DFT results

Formula & Space group & Case & Functional & Remark & Magnetic moment [μB per atom] & expt. \\
\hline
Rh₃Co₄(112̄0) & R3m & 6.5 Å film & GGA-PBEsol & - & 1.18 & - \\
MnGe & P6/mmm & - & DFT-LDA & - & 1.00 & MnGe (cubic B20 (FeSi type), P213): saturation moment per atom 1 μB (ceramic, high-field magnetisation) \\
SrMoF₆(001) & Fm3̄m & 13.0 Å film & GGA-PBEsol & - & 0.25 & - \\
MnFe₅Pt₂Ni₈ & P1 & - & GGA-PBEsol & - & 1.38 & - \\
NbVO₄ & Pmc2₁ & - & GGA-PBEsol & - & 0.33 & - \\
SrCuNiF6 & C2 & (100) surface, 5.4 Å film & r2SCAN meta-GGA & doubtful: two programs disagree under PBEsol & 0.33 & - \\
Mn2Zn5 & - & (001) film, about 10 Å thick ({11-23} on the underlying hexagonal axes), with Cr for the outermost Mn & GGA-PBEsol & - & 0.96 & - \\
Hf6Fe5Ni & Immm & (001) surface, 6.6 Å film & r2SCAN meta-GGA & doubtful & 0.47 & - \\
NiAg₂Al₅(112̄0) & R3m & 4.3 Å film & DFT-LDA & - & 0.02 & - \\
KReF₆ & Fm3̄m & - & DFT-LDA & - & 0.25 & - \\
Cu2InFeSe4 & I-42m & (100) surface, 14.1 Å film & HSE06 hybrid DFT & - & 0.53 & - \\
β-FeB(001) & - & 5.9 Å film & GGA-PBEsol & - & 0.87 & - \\